[DFT-PBEsol] rhombohedral Ge₄SnSiN₈ (R3m, rhombohedral): longitudinal speed of sound in a polycrystal = 8.368 km/s, transverse speed of sound in a polycrystal = 5.038 km/s, elastic Debye temperature = 764.6 K
[DFT-r2SCAN] bcc Li(110), 4.9 Å thick film: work function = 3.37 eV [experiment: Li (Im-3m): work function 2.9 eV]